Simulation summary

According to LDA, Pd$_{2}$CaAs$_{2}$ (space group I4/mmm, No. 139) (compare: mixture) has a theoretical LDA band gap of 0.00 eV. When Pd2CaAs2 (I4/mmm) is measured, the band gap is 0 eV (a metal, no gap).

According to r2SCAN, Ni$_{4}$LaSi (space group Cmmm, No. 65) has a volumetric mass density of 7.87 g/cm³, a decomposition energy (negative if stable) of -15 meV per atom, a crystal binding energy relative to isolated atoms of 5.04 eV per atom and a DOS at E$_{F}$ of 0.64 per eV per atom.